## TaCu2 [P6/mmm]
BEEF-vdW results
atomic volume: 14 Å3/atom

## Sc4AsSe3 [Cmmm], (001) plane strained biaxially by +2%
PET-OMat-S (machine-learned potential) results
atomic volume: 21 Å3/atom

## Sr2Ni2Ru2Si3Ge [C2], (001) plane strained biaxially by -1.5%
r2SCAN+rVV10 results
atomic volume: 17 Å3/atom

## LaYO3 (lanthanum yttrium oxide) [P-3m1], uniaxially strained by +1% along [0001]
PET-MAD-S 1.6 (machine-learned potential) results
atomic volume: 15 Å3/atom

## CoRh [Amm2]
DFT (r2SCAN) results
remark: doubtful
atomic volume: 13 Å3/atom

## alpha-vanadium pentoxide [Pmmn], (100) plane strained biaxially by -3%
PET-OMAD-S (machine-learned potential) results
atomic volume: 12 Å3/atom
experimental value: unstrained V2O5 (Pmmn): volume = 12.80 Å³/atom (292 K, diffraction)

## Sr2SnS3Se [Ama2]
PBEsol0+SOC results
atomic volume: 27 Å3/atom

## ordered MgSe0.25Te0.75 [R3m]
DFT (r2SCAN) results
atomic volume: 32 Å3/atom

## CuAg2VTe4 [P-42m]
AM05 results
atomic volume: 30 Å3/atom

## Al3As2Sb [Imm2], +4.5% biaxial strain in the (010) plane
SCAN+rVV10 results
atomic volume: 26 Å3/atom

## Ge3Si3C2 [Pmm2], at 3 GPa
N12 results
atomic volume: 15 Å3/atom

## rhombohedral BaBiO3 [R-3]
DFT (LDA) results
atomic volume: 16 Å3/atom
experimental value: volume = 16.58 Å³/atom (diffraction)

## NbCrN [P4/nmm]
DFT (LDA) results
atomic volume: 11 Å3/atom
experimental value: volume = 11.36 Å³/atom (diffraction)

## hcp silver, (11-20) plane strained biaxially by -1%
EAM (force field) results
atomic volume: 17 Å3/atom
experimental value: unstrained Ag (P63/mmc): volume = 17.81 Å³/atom (diffraction)

## ordered Mg0.5Hg0.5Se [Cm]
SevenNet-0 (machine-learned potential) results
atomic volume: 29 Å3/atom

## TiAuAl [Cmcm]
PET-OMat-S (machine-learned potential) results
atomic volume: 16 Å3/atom

## MoV5 [Cmmm]
PET-OMat-S (machine-learned potential) results
atomic volume: 14 Å3/atom

## Ga2AlPAs2 [P3m1], under 2 GPa
ωB97X results
atomic volume: 21 Å3/atom

## Nb2WMoC4 [Cm]
hybrid DFT (HSE06) results
atomic volume: 11 Å3/atom

## Hf3Nb5Ru4 [I4/mmm], uniaxially strained by -1% along [001]
hybrid DFT (HSE06) results
atomic volume: 17 Å3/atom

## Ge2C [I-4m2]
DFT (PBEsol) results
atomic volume: 15 Å3/atom

## SrMgAl4 [P6/mmm], +2% uniaxial strain along [11-20]
mBEEF results
atomic volume: 22 Å3/atom

## PNO2F6 [C2/m]
HSE06+D3 results
remark: doubtful: two programs disagree under rVV10
atomic volume: 12 Å3/atom

## Pb5HgSe4Te2 [P-6m2]
DFT (r2SCAN) results
atomic volume: 37 Å3/atom

## Ca6SnO8 [Fm-3m], under 4.5 GPa
PET-OMat-S+D3(BJ) (machine-learned potential) results
atomic volume: 14 Å3/atom

## NbW5 [P-3m1]
SevenNet-l3i5 (machine-learned potential) results
atomic volume: 16 Å3/atom

## La3Tl2Ga [P-3m1]
SOGGA11 results
remark: doubtful: the cell isn't fully relaxed
atomic volume: 30 Å3/atom

## AlTe (aluminum monotelluride) [Fm-3m], uniaxially strained by -1.5% along [001]
vdW-DF-C09 results
atomic volume: 25 Å3/atom

## Y2PtP [Amm2]
DFT (PBEsol) results
atomic volume: 21 Å3/atom

## NbZrCGe [P-6m2]
DFT (r2SCAN) results
atomic volume: 15 Å3/atom

## CdCN2 (cadmium cyanamide) [R-3m]
DFT (r2SCAN) results
atomic volume: 13 Å3/atom
experimental value: volume = 13.10 Å³/atom (diffraction)

## Ba4O3 [P-43m]
DFT (r2SCAN) results
atomic volume: 32 Å3/atom